Simulation summary

According to r2SCAN, MoSb2 (#36) has a V/N of 21.8 Å³/atom.
At the r2SCAN level, Sc4Pd2AgIn (#166) shows a V/N of 19.5 Å³/atom.
At the r2SCAN+rVV10 level, PbBi6Te10 (R-3m) shows a V/N of 34.9 Å³/atom. In the lab, it shows a volume of 33.75 Å³/atom (diffraction).
According to r2SCAN, Ba2GaAl2 (#12) has a V/N of 32.7 Å³/atom.